r2SCAN meta-GGA gives Au₄Hf₅ (space group I4/mmm, no. 139) (remark: the magnetic order is undecided) a magnetic moment of 0.0 μB/atom.
r²SCAN+rVV10 gives Zr₂Si₂Te₃Se₄ (space group P1̄, no. 2) a magnetic moment of 0.0 μB/atom.
an estimate of Ce³⁺'s light (r²SCAN+U ΔSCF and a learned potential's force constants, scaled to measurement) gives GaMgBaLiSiN₄ (space group I4₁/a, no. 88) an estimated energy of Ce³⁺'s 5d-4f emission of 2.23 eV.
When AlAs (zinc blende, F-43m) is measured, the band gap is 2.15 eV (300 K, indirect). r²SCAN+rVV10 predicts that wurtzite AlAs (space group P63mc) has a theoretical band gap of 2.1 eV.